Compound; Symmetry; measured; Method; B_0 [GPa]
tetragonal TlInSe2; I4/mcm; -; LAK; 24
trippkeite As2CuO4; -; -; optB88-vdW; 35
rock-salt ILi; -; bulk modulus 16.83 GPa (Murnaghan equation fit, piston displacement); PBE0; 20
SSiZr; P4/nmm; bulk modulus 141 GPa (tetragonal PbFCl-type, high-pressure synchrotron XRD); revTPSS; 137